{"compound": "(120) orthorhombic In₄Te₃ surface", "space_group": "Pnnm", "system": "a half-occupied layer of Te termination above In, from the bulk band edges", "method": "r2SCAN+rVV10", "ionization energy [eV]": 4.60}
{"compound": "(101̄4) rhombohedral SrTi(BO₃)₂ surface", "space_group": "R3̄", "system": "O termination above O and B, from the bulk band edges", "method": "DFT-r2SCAN", "ionization energy [eV]": 7.07}
{"compound": "(001) triclinic K₂CdSb(SH)S₃ surface", "space_group": "P1̄", "system": "K termination above Sb, from the bulk band edges", "method": "r2SCAN+rVV10", "ionization energy [eV]": 4.72}
{"compound": "Ba5Cd2Sb4O2", "space_group": "C2/m", "system": "(001) surface, ending in Cd over Sb, from the bulk band edges", "method": "DFT-HSE06", "ionization energy [eV]": 3.95}
{"compound": "(112̄0) trigonal C₂H₅CuINS surface", "space_group": "P31c", "system": "Cu termination above Cu and I, from the bulk band edges", "method": "DFT-HSE06", "ionization energy [eV]": 6.00}
{"compound": "(001) tetragonal Nb₂Rh₂GaSb surface", "space_group": "I4̄2d", "system": "a half-occupied layer of Rh termination above Nb₂GaSb, from the bulk band edges", "method": "DFT-r2SCAN", "ionization energy [eV]": 4.37}
{"compound": "La2OSeF2", "space_group": "R-3m", "system": "(10-14) surface, ending in F over La, from the bulk band edges", "method": "DFT-r2SCAN", "ionization energy [eV]": 5.28}
{"compound": "(001) triclinic FeB₂O₄ surface", "space_group": "P1̄", "system": "O termination above B, from the bulk band edges", "method": "r2SCAN+U", "ionization energy [eV]": 6.37}
{"compound": "(111) rock-salt MnTe surface", "system": "a half-occupied layer of Mn termination above Te, from the bulk band edges", "experiment": "MnTe (P63mc): ionisation energy = 5 eV (film, UPS work function plus XPS valence-band maximum)", "method": "DFT-HSE06", "ionization energy [eV]": 5.61}
{"compound": "(001) tetragonal Ag₂VF₆ surface", "space_group": "P4₂/mnm", "system": "Ag termination above 2 F, from the bulk band edges", "method": "DFT-HSE06", "ionization energy [eV]": 7.01}
{"compound": "(001) layered perovskite BaLa₂In₂O₇ surface", "system": "O termination above 2 In, from the bulk band edges", "method": "DFT-r2SCAN", "ionization energy [eV]": 5.26}
{"compound": "(101̄) monoclinic Sr₅CaTe₆ surface", "space_group": "C2/m", "system": "Sr₅CaTe₆ termination above Sr₅CaTe₆, from the bulk band edges", "method": "DFT-HSE06", "ionization energy [eV]": 4.87}